crystal & space group & method & ΔE_f [eV per atom] & experimental value \\
\hline
green phase BaYb2CuO5 & - & r²SCANh & -2.86 & - \\
Bi3(TeO6)(BO3) & P63 & r²SCANh & -1.53 & - \\
Cs2CuNbSe4 & Fddd & B3LYP & -1.22 & - \\
monoclinic Pb7O4(BO3)Br3 & C2/c & DFT (LDA) & -1.44 & - \\
orthorhombic KY(TeO3)2 & Pnma & LAK & -2.10 & - \\
magnesium aluminum oxide spinel & Fd-3m & BEEF-vdW & -3.00 & formation enthalpy -553 kcal/mol (spinel, 298 K) \\
α-BiB3O6 & C2 & vdW-DF-cx & -2.20 & - \\
brownmillerite dicalcium ferrite & - & r²SCAN+D3 & -2.46 & formation enthalpy -511.3 kcal/mol (298 K) \\
monoclinic thorium dicarbide & - & DFT (LDA) & -0.24 & formation enthalpy -117.2 kJ/mol (monoclinic, 298 K) \\
pyrite-type PtSb2 & Pa-3 & HSEsol & -0.64 & formation enthalpy -161 kJ/mol (at 298 K, by direct synthesis calorimetry) \\
HgF2 & Fm-3m & revPBE+D3 & -1.33 & formation enthalpy -422.6 kJ/mol, or -1.46 eV/atom (fluorite (C1), 298.15 K) \\
α-quartz-type gallium orthoarsenate & - & r²SCAN+D4 & -1.68 & formation enthalpy -240.6 kcal/mol, or -1.739 eV/atom (298 K) \\
AlI3 & P21/c & PBE+D3 & -0.60 & formation enthalpy -75 kcal/mol (298 K) \\
LuCo3B2 & P6/mmm & vdW-DF2 & -0.40 & - \\
monoclinic trititanic acid & C2/m & DFT-PBE & -2.48 & - \\
NiWO4 & P2/c & B3LYP & -2.08 & formation enthalpy -1127 kJ/mol \\
cadmium chromium sulfide thiospinel & - & DFT-r2SCAN & -1.03 & - \\
alpha-MnS & Fm-3m & RPBE & -0.58 & formation enthalpy -213.38 kJ/mol (298 K) \\
orthorhombic cobalt monophosphide & Pnma & OFR2 & -0.59 & formation enthalpy -125.5 kJ/mol, or -0.6504 eV/atom (rhomb, 298 K) \\
MnPSe3 & R-3 & HSEsol & -0.57 & - \\
tetragonal tungsten(VI) oxytetrachloride & I4 & DFT-PBE & -1.24 & formation enthalpy -671 kJ/mol (298 K) \\
L21 Pd2ZrSn & - & DFT-PBE & -0.73 & - \\
Ca4PrO(BO3)3 & Cm & RPBE & -2.81 & - \\
W5Si3-type Cr5Si3 & - & MS2 & -0.12 & formation enthalpy -270 kJ/mol \\